Simulation summary

compound & space group & case & observed & theory & remark & result \\
\hline
LiCNS & R3m & - & - & r2SCAN meta-GGA & - & ε$_s$ 3.9 \\
Mo3SSe4Te & Cm & -2.4% biaxial strain in the (100) plane & - & rVV10 & - & elastic strain energy 8.711 meV per atom; ⟨σ$_∥$⟩ (tension positive) -2.836 GPa \\
ordered Ga$_{0.25}$Al$_{0.75}$N & R3m & -1% equibiaxial strain in (0001) & Ga0.25Al0.75N (alloy, wurtzite, P63mc): band gap = 5.25 eV (film, 300 K, deep-UV photoluminescence) & HSE06 hybrid DFT & - & calculated lowest direct bandgap 4.544 eV \\
SrGeCl$_6$ & Fm$\bar{3}$m & - & - & BEEF-vdW & without LO-TO splitting & top zone-centre optical mode 315 cm-1 \\
KBrCl$_2$ & P6$_3$/mmc & - & - & PET-MAD-S 1.6 (machine-learned potential) & - & E$_f$ -1.22 eV atom⁻¹ \\
ramsdellite titanium dioxide & Pnma & at a pressure of 20 GPa & TiO2 (rutile, P42/mnm) at ambient pressure: highest zone-centre phonon = 826 cm⁻¹ (single crystal, B2g mode) & HSE06 hybrid DFT & without LO-TO splitting & top zone-centre optical mode 879 cm-1 \\
Mg2C3 & Pnnm & - & formation enthalpy = 79.5 kJ/mol (298 K) & GGA-PBEsol & - & E$_f$ 0.18 eV atom⁻¹ \\
Rh2As2SeS & P21 & - & - & HSE06 hybrid DFT & - & cell volume per atom 16.7 Å3/atom \\